r2SCAN+rVV10 run on BaSn2As2(0001) surface (P63/mmc, #194) finished: IP = 4.1 eV
r2SCAN+rVV10 run on HgGa2SnAs4(103) surface (I-4, #82) finished: γ_surf = 0.8 J/m2
r2SCAN+U run on strontium zinc oxide (Cmcm, #63) finished: average volume per atom = 15 Å³ per atom; vs observed: SrZnO2 (Pnma): volume = 13.90 Å³/atom (diffraction)
r2SCAN run on VCu (P4/nmm, #129) finished: formation energy = 0.1 eV atom⁻¹
r2SCAN run on MnHf2S4 (Fd-3m, #227) finished: modulus of rigidity = 25 GPa, Young's modulus of elasticity = 69 GPa
r2SCAN+rVV10 run on CuNiFeKrS4 (P-3, #147) finished: average volume per atom = 20 Å³ per atom
r2SCAN run on L10 MnGa (P4/mmm), (101) surface finished: γ_surf = 1.1 J/m2
r2SCAN run on GaSi (C2221, #20) finished: formation energy = 0.0 eV atom⁻¹